Crystal & Space group & System & Functional & Remark & Result & observed \\
\hline
Y₆RuO₁₂ & R-3 & - & DFT-r2SCAN & - & bulk modulus 153 GPa & - \\
ordered Mg₀.₂₅Zn₀.₇₅Se & P-43m & - & derived from HSE06, and from the study of doping limits (r²SCAN+rVV10, against HSE06's band edges) & - & span between the two doping limits 2.92 eV & - \\
C40 VSi2 & P6422 & - & DFT-r2SCAN & - & elongation of the equilibrium shape 1.065; flatness of the equilibrium shape 1; share of the equilibrium shape on its main form of face 48 %; mean surface energy of the equilibrium shape 2.11 J/m²; formation energy of a 5 nm particle -0.258 eV per atom; sphericity of the equilibrium shape 0.96 & - \\
MgNi₂O₃ & Immm & - & r²SCAN+U & - & calculated band gap 3.72 eV & - \\
ferroelectric orthorhombic ZrO₂ & - & - & DFT-HSE06 & - & magnetic moment 0.00 μB/atom & - \\
Cd₂P₃Cl & C2/c & - & derived from a search for surface states (r²SCAN+rVV10) & - & share of the crystal's semilocal gap that the face keeps 100 % & - \\
Cs7NaHg4Ge4Te16 & C2 & - & HSEsol & - & calculated band gap 1.14 eV & - \\
MnCo3B4 & P21/m & - & DFT-r2SCAN & - & formation energy -0.30 eV/atom & - \\
SrLa₂Sc₂O₇ & I4/mmm & - & an estimate of Ce³⁺'s light (r²SCAN+U ΔSCF and a learned potential's force constants) & - & estimated Stokes shift of Ce³⁺ 0.71 eV; estimated width of each of Ce³⁺'s two emission bands at 300 K 339 meV & - \\
Rb₃(CO₃)₂ & Pnnm & - & DFT-r2SCAN & the magnetic order is undecided & largest atomic moment 0.11 μB; magnetisation 0.05 T; size of the spin polarisation at Fermi level 100 % & - \\
Fe2Co4GaSi & R-3m & (01-15) surface & DFT-r2SCAN & - & work function 4.57 eV & - \\
Ge₃Te₄ & R-3m & - & DFT-r2SCAN & - & density 6.16 g/cm³; energy above competing phases 49 meV/atom; cohesive energy 2.97 eV/atom; states at Fermi level 0.62 per eV per atom & - \\
Ca3WO6 & P21/c & - & derived from HSE06, and from the study of self-trapping (r²SCAN+rVV10, with the carrier's self-interaction removed), with any spin-orbit correction & - & calculated band gap, with any spin-orbit shift, less the depth of the self-trapped electron's level 3.24 eV & - \\
Mg₄PdGa₃(102) surface & Pmm2 & - & DFT-r2SCAN & - & surface energy 0.87 J/m2 & - \\
La2SnAs & Cmcm & (111) surface & RPBE & - & adsorption energy of H by RPBE -0.05 eV & - \\
PrRhBr(0001) surface & P-3m1 & - & r²SCAN+rVV10 & - & work function 4.70 eV & - \\
TlPaO3 & Pm-3m & - & a search for hops corrected in HSE06 (with a learned potential, which alone relaxed some or all structures) & - & migration barrier for interstitial Cu along the easiest path, by HSE06 1.044 eV & - \\
CaTe & F-43m & - & r²SCAN+rVV10 & - & bulk modulus 28 GPa & CaTe (rock-salt, Fm-3m): bulk modulus = 42 GPa \\
SrSiF₆ & R-3m & - & r²SCAN+U ΔSCF, scaled to measurement & - & estimated energy of Ce³⁺'s lowest 4f-5d absorption 5.51 eV & - \\
Cd₂InBi₅(110) surface & Cm & - & RPBE & perhaps lowered by a distortion & surface energy 0.15 J/m2 & - \\
AgTa₃O₈ & Ibam & - & DFT-r2SCAN & - & volume 11.1 Å³/atom & - \\
Ta₂RhH₂ & I4/mmm & - & DFT-PBEsol & - & formation energy -0.36 eV/atom & - \\
Ba₈Ca₈CrMo₇F₅₆ & P1 & - & r²SCAN+U & - & shear modulus 20 GPa; Young's modulus 54 GPa & - \\
Hf₂Ti₂C₃(001) surface & C2/m & - & DFT-r2SCAN & - & adsorption energy of whole H2O in r2SCAN -1.10 eV & - \\